Computed values

## TiTa2NbC4 (space group P2/m)
r²SCAN results
shortest Ta nearest-neighbour distance: 2.209 Å
longest Ta bond length in the first coordination shell: 2.231 Å

## B2 TiAu (space group Pm-3m)
DFT-LDA results
DOS within ~0.2 eV of EF: 1.723 states/eV per atom
mean magnitude of the group velocity on the Fermi surface: 2.687 10⁵ m/s
maximum atom-resolved spin moment: 0.000 μ_B
measured: TiAu (orthorhombic Pmma): ordered moment 0.15 μB (for Ti, neutron diffraction)

## Ti2TaWCo8 (space group R3m), +1% biaxial strain in the (0001) plane
GGA-PBE results
net spin moment: 0.22 μB/atom

## WTeMo2O12 (space group Cm), (001) plane strained biaxially by -1.5%
PET-MAD-S 1.6 (machine-learned potential) results
mean atomic volume: 13.6 Å3/atom

## CdAl2Se4 (space group Fd-3m)
r²SCAN results
compression modulus: 72 GPa
measured: CdAl2Se4 (defect chalcopyrite, I-4): bulk modulus 52.1 GPa (second-order Birch-Murnaghan fit, high-pressure X-ray diffraction)

## MnFe2Co9 (space group P4/mmm)
GGA-PBE results
net spin moment: 1.80 μB/atom

## cubic perovskite BaMoO3 (space group Pm-3m)
GGA-PBEsol results
mean atomic volume: 12.9 Å3/atom

## WN (space group P63mc), +3% biaxial strain in the (0001) plane
MACE-MPA-0 (machine-learned potential) results
strain energy per atom: 21.33 meV per atom
mean in-plane stress (negative in compression): 8.138 GPa

## MgZn2PAs (space group P3m1)
GGA-PBEsol results
G_Hill: 38.30 GPa
VRH Young's modulus: 98.05 GPa
elastic constant C11: 144.9 GPa
elastic constant C12: 55.30 GPa
elastic constant C13: 34.33 GPa
elastic constant C33: 133.6 GPa

## Pb2SiC2 (space group R3m)
GGA-PBEsol results
enthalpy of formation: 1.34 eV per atom

## LiNi3Cu3Ga (space group Amm2)
MACE-MPA-0 (machine-learned potential) results
mean atomic volume: 11.7 Å3/atom

## γ-GaSe, (0001) plane strained biaxially by +0.8%
HSE06@PBE results
remark: doubtful: the step to a band edge, which was taken from another method's bands, may not hold here
computed lowest direct bandgap: 1.121 eV
measured: unstrained GaSe (R3m): band gap 2.0 eV